Simulation summary

At the r²SCAN level, triclinic Cu3GaIn8Se14 (#1) shows a bulk modulus of 30 GPa.
According to r²SCAN, LiMg2Ga (Fm-3m) has a mean atomic volume of 18.0 A^3/atom. Experimentally, it has a volume of 17.72 Å³/atom (diffraction).
According to r²SCAN, tetragonal Ir3Si (#140) has a bulk modulus of 321 GPa.
According to r2SCAN+rVV10, Mg3Cd5Sb8 (P1) has a bulk modulus of 47 GPa.
According to HSE, orthorhombic AlITe (#61) has a calculated band gap of 3.57 eV.
According to phonons at Γ and the response to a field (r2SCAN+rVV10), MgAs2Te2Se2 (R-3m) (temperature: 300, bands: hse06, carriers: electrons, doping: 19) has a relative permittivity ε_r (static, AMSET input) of 87.9 and a polar phonon effective energy ħω_eff of 23 meV.
According to GGA-PBEsol, monoclinic Ca5RhSm2 (#12) (remark: 4f moments left out) has a magnetization M of 0.00 Bohr magnetons per atom.
According to PBEsol, with the gap widened to HSE06's, trigonal AlCNSi (#156) (carriers: electrons) has an ε_∞ (scissor-corrected to the HSE06 gap) of 5.2 and a static dielectric constant with the band gap corrected to the HSE06 value of 9.2.
At the TASK level, trigonal As2Cd2Mg (#164) shows a calculated TASK band gap indirectness (E_dir − E_g) of 0.08 eV.
At the r²SCAN level, tetragonal B16Dy3Ni4Pa (#119) shows an E_form of -0.64 eV per atom.
At the Boltzmann equation in r2SCAN level, MgTiNi2Bi2 (I-42d) (temperature: 300) shows an average lattice thermal conductivity at room temperature (r2SCAN) of 6.84 W/m·K, a smallest eigenvalue of the κ_L tensor at room temperature (r2SCAN-BTE) of 6.57 W/m·K, a highest-to-lowest directional ratio of lattice thermal conductivity κ_l at room temperature obtained by solving the BTE with r2SCAN force constants of 1.06, a r2SCAN BTE mode-averaged phonon linewidth normalized by frequency at room temperature of 0.70 % and a fractional contribution of intermode tunnelling to κ_ph at room temperature from the phonon Boltzmann equation in r2SCAN of 2.00 %.
According to r2SCAN, quasi-harmonic to first order, FeCoB2 (Pmmn) has a r²SCAN orientation-averaged coefficient of linear thermal expansion at room temperature of 7.4 10⁻⁶/K, an average linear thermal expansion coefficient from 300 to 1000 K calculated with r2SCAN of 9.0 10⁻⁶/K, a Grüneisen γ (300 K, r²SCAN) of 1.47 and an α_V B_T (300 K, r²SCAN) of 5.64 MPa/K.
At the r2SCAN+rVV10 level, monoclinic HOSc (#14) shows a crystal density of 3.12 g cm⁻³, an energy above the convex hull of competing phases of 57 meV per atom and a cohesive energy of the solid of 5.53 eV per atom.
At the r²SCAN level, TlBaLaSc2Se2S4 (P-1) shows an E_form of -2.01 eV per atom.
According to GGA-PBEsol, tetragonal Mn4N5Zn (#87) (compare: mixture) has a PBEsol equilibrium volume of 8.77 A^3/atom, an energy of formation ΔE_f (GGA-PBEsol) of -0.183 eV per atom and a PBEsol max. site moment of 2.71 μ_B.
According to r²SCAN, defect chalcopyrite zinc aluminum telluride has a bulk modulus of 35 GPa.